First-principles data

HISS+SOC gives SrLiSb (space group P-6m2) a computed band gap E_g of 0.77 eV. HISS predicts that Zr₃C (space group Immm) has a computed band gap E_g of 0.00 eV. HSE06 predicts that K₂SnHfSe₄ (space group P2/m) (+1.12% [100]/[010] shear strain) has a computed band gap E_g of 0.61 eV. PBEsol predicts that FeCu₃C₆N₆ (space group P-31m) has a computed band gap E_g of 0.00 eV. LDA predicts that CaCuPtSi₂ (space group I-4m2) (biaxially strained by +1.2% in the (001) plane) has a computed band gap E_g of 0.00 eV. M06 gives YKSTe (space group R3m) a computed band gap E_g of 2.94 eV. HSE06 gives FeNi3Al4 (space group P4/mmm) (-1.2% biaxial strain in the (100) plane) a computed band gap E_g of 0.00 eV. r²SCAN+D3(BJ)-ATM gives Ti4AlGeN2 (space group P-6m2) a computed band gap E_g of 0.00 eV. LDA gives NaBe₄As₃ (space group R-3m) a computed band gap E_g of 0.42 eV. HSEsol+SOC predicts that scheelite-type HfSiO4 (space group I41/a) has a computed band gap E_g of 6.62 eV. In the lab, HfSiO4 (amorphous) shows a band gap of 6.0 eV. LDA gives Ga₃AsSb₂ (space group P3m1) (at a pressure of 4 GPa) a computed band gap E_g of 0.00 eV. LDA gives C4O6 (space group P21/c) (at 8 GPa) a computed band gap E_g of 3.53 eV. HSE06 predicts that FrKI2 (space group R-3m) (+1.5% biaxial strain in the (0001) plane) has a computed band gap E_g of 4.53 eV. LDA gives BaPtInSn2 (space group Imm2) a computed band gap E_g of 0.00 eV. LDA predicts that Be3N2 (space group P63/mmc) (+1.2% biaxial strain in the (0001) plane) has a computed band gap E_g of 4.34 eV. Measurements on Be3N2 (Ia-3) find a band gap of 3.8 eV (film, ellipsometry). HISS gives Zr3Pt4Sb4 (space group I-42m) a computed band gap E_g of 1.66 eV. SCAN predicts that ordered W₁.₅Mo₀.₅Ru (space group P4/mmm) has a computed band gap E_g of 0.00 eV. HLE17 predicts that ordered Mg₀.₂₅Zn₀.₇₅O (space group Cmmm) (-3.6% strain along [100], no Poisson relaxation) has a computed band gap E_g of 2.80 eV. In experiments on Mg0.25Zn0.75O (alloy, wurtzite, P63mc), the band gap is 3.8 eV (film, 300 K, optical absorption). HSE06 gives SrNi₂Ga₃ (space group P6/mmm) a computed band gap E_g of 0.00 eV. HSE06 predicts that InGa₂ (space group Fd-3m) has a computed band gap E_g of 0.00 eV. HSE06 predicts that BaSrPtCl (space group P2₁/m) has a computed band gap E_g of 0.00 eV. HSE06 gives BaSr₂Zn₃O₆ (space group C2) a computed band gap E_g of 3.84 eV. LDA gives GaSiP (space group R3m) a computed band gap E_g of 0.89 eV. LDA (VWN) predicts that AgSnSb (space group F-43m) (uniaxial [001] strain of +2.25%) has a computed band gap E_g of 0.00 eV. r²SCAN+rVV10 predicts that LuAuO2 (space group P63/mmc) has a computed band gap E_g of 2.72 eV. PBEsol0 gives half-Heusler ScPtSb (space group F-43m) a computed band gap E_g of 1.70 eV. PBEsol gives Y2SSe2 (space group Immm) (on the lattice of Sc2SSe2) (remark: doubtful: the gap is so narrow that the bands may be crossed or inverted) a computed band gap E_g of 0.04 eV. HSE06 predicts that SrAuSi₃ (space group Fmm2) has a computed band gap E_g of 0.00 eV. Experiment gives SrAuSi3 (I4mm) a band gap of 0 eV (a metal, no gap). HSE06 gives CuAgGa₄As₂Te₄ (space group C222) a computed band gap E_g of 0.70 eV. vdW-DF2 predicts that MgY₂HfO₆ (space group R3) has a computed band gap E_g of 4.62 eV. HISS predicts that AgCuCdSnSeS₃ (space group P1) has a computed band gap E_g of 1.69 eV. r²SCAN-L gives TiAgAl₃ (space group P3m1) (fixed TiCuAl₃ cell) a computed band gap E_g of 0.00 eV.